Compound & Symmetry & Case & Method & Remark & Result & experimental value \\
\hline
hawleyite (cadmium sulfide) & - & +0.75% shear deformation between [110] and [001] & LDA (VWN) & - & computed minimum direct band gap 0.791 eV & unstrained CdS (sphalerite, F-43m): band gap = 2.4 eV \\
SnTiZrS$_6$ & P3m1 & - & AK13 & - & computed minimum direct band gap 0.977 eV & - \\
Cd$_2$PbSnBr$_4$I$_4$ & P$\bar{1}$ & +2.25% equibiaxial strain in (100), other strain components zero & B3LYP & - & computed minimum direct band gap 3.592 eV & - \\
digallium pentatelluride & I4/m & +1% strain applied along the [100] axis & DSH & - & computed minimum direct band gap 1.811 eV & Ga2Te5 (I4/m): smallest direct gap = 1.36 eV (film, optical absorption corrected for scattering) \\
InAl$_5$P$_2$As$_4$ & P3m1 & +2% strain applied along the [1$\bar{1}$00] axis & evGW@r2SCAN & - & computed minimum direct band gap 2.042 eV & - \\
ordered Mg$_{0.25}$Cd$_{0.75}$S & P2$_1$/m & - & LDA & - & computed minimum direct band gap 0.514 eV & - \\
BiNa$_2$Cs & R$\bar{3}$m & - & HSE & - & computed minimum direct band gap 0.385 eV; harmonic mean of the directional hole effective masses 0.150 m0 & - \\
monoclinic CsCdGaP2 & C2/m & - & HSE & - & computed minimum direct band gap 1.147 eV & - \\
C$_8$H$_9$N$_3$O$_2$S$_2$ & P$\bar{1}$ & - & HSE06+D3(BJ) & - & computed minimum direct band gap 3.593 eV; polycrystalline shear modulus in the Voigt-Reuss-Hill approximation 5.97 GPa; E$_{Hill}$ 15.51 GPa; Poisson's ratio (Voigt–Reuss–Hill average) 0.299 & - \\
Cd$_4$PbSe$_5$ & Imm2 & - & r²SCAN & - & computed minimum direct band gap 1.801 eV & - \\
NbBiSr$_2$O$_6$ & C2/m & - & r²SCAN & - & computed minimum direct band gap 2.385 eV & - \\
face-centered cubic Rn & - & - & HSE06+D3 & - & computed minimum direct band gap 6.071 eV; harmonic mean of the directional hole effective masses 1.553 m0; polycrystalline shear modulus in the Voigt-Reuss-Hill approximation 0.93 GPa; E$_{Hill}$ 2.36 GPa; elastic stiffness coefficient c$_{11}$ 2.38 GPa; elastic stiffness coefficient c$_{12}$ 1.34 GPa & - \\
AgBa$_2$SbO$_6$ & I4/m & +2.4% strain applied along the [001] axis & AM05 & - & computed minimum direct band gap 1.043 eV & - \\
tantalum pentoxide & C2/m & -1.2% strain applied along the [100] axis & DD-r2SCANH & - & computed minimum direct band gap 5.866 eV & unstrained Ta2O5 (Amm2): band gap = 4.0 eV (powder, diffuse reflectance) \\
SrGaTaSe5 & C2/c & - & r²SCAN & doubtful: the gap is so narrow that the bands may be crossed or inverted & computed minimum direct band gap 0.056 eV & - \\
LiGe$_2$P$_3$ & Imm2 & - & HSE & - & computed minimum direct band gap 1.070 eV; harmonic mean of the directional hole effective masses 0.623 m0; polycrystalline shear modulus in the Voigt-Reuss-Hill approximation 35.78 GPa; E$_{Hill}$ 89.78 GPa; Poisson's ratio (Voigt–Reuss–Hill average) 0.255; speed of sound (longitudinal, polycrystalline) 5.702 km s⁻¹ & - \\
CsKZnPb & Ama2 & - & GGA-PBEsol & - & computed minimum direct band gap 0.525 eV & - \\
scandium(III) selenide & Fddd & +1.5% strain applied along the [001] axis & GGA-PBEsol & - & computed minimum direct band gap 0.364 eV & unstrained Sc2Se3 (Fddd): band gap = 2.13 eV \\
C2H2N2S & Pnma & - & rVV10 & - & computed minimum direct band gap 2.017 eV & - \\
In$_4$B$_3$P$_6$Sb & R3m & - & HSE & - & computed minimum direct band gap 0.166 eV & - \\
SnTi$_2$Hf$_2$S$_{10}$ & C2/m & - & HSE06+D3(BJ) & - & computed minimum direct band gap 1.513 eV & - \\
Ag6Ge2O7 & P21 & -1% uniaxial strain along [001] & HISS & - & computed minimum direct band gap 2.132 eV & - \\
CH$_4$P$_2$Te & P2$_1$2$_1$2 & at 0.5 gigapascals & HSE12s & - & computed minimum direct band gap 1.415 eV & - \\
GaAgMg$_2$SeS$_3$ & Cm & - & HSE & - & computed minimum direct band gap 3.103 eV & - \\
magnesium orthostannate & P$\bar{3}$m1 & - & BLYP & - & computed minimum direct band gap 2.224 eV & - \\
C$_{26}$H$_{26}$S$_2$ & P$\bar{1}$ & at 3 gigapascals & r2SCAN+rVV10 & - & computed minimum direct band gap 2.335 eV & - \\
CaO2 & I4/mmm & - & HSE12 & - & computed minimum direct band gap 5.627 eV & - \\
WMo2S2Se2Te2 & P3m1 & -3% biaxial strain in the (0001) plane, other dimensions held & rVV10 & doubtful: the gap is so narrow that the bands may be crossed or inverted & computed minimum direct band gap 0.560 eV & - \\
BeCd$_3$S$_4$ & R$\bar{3}$m & - & HSE & - & computed minimum direct band gap 1.392 eV & - \\
Pb4ZnS3Se2 & I4mm & on the lattice of Pb4CdS3Se2 & GGA-PBEsol & - & computed minimum direct band gap 0.815 eV & - \\
Ti$_2$Sc$_2$O$_7$ & Fd$\bar{3}$m & - & WC & - & computed minimum direct band gap 2.430 eV & - \\
OCl$_2$ & I4$_1$/amd & at 2 gigapascals & HSE06+D3 & - & computed minimum direct band gap 3.064 eV & - \\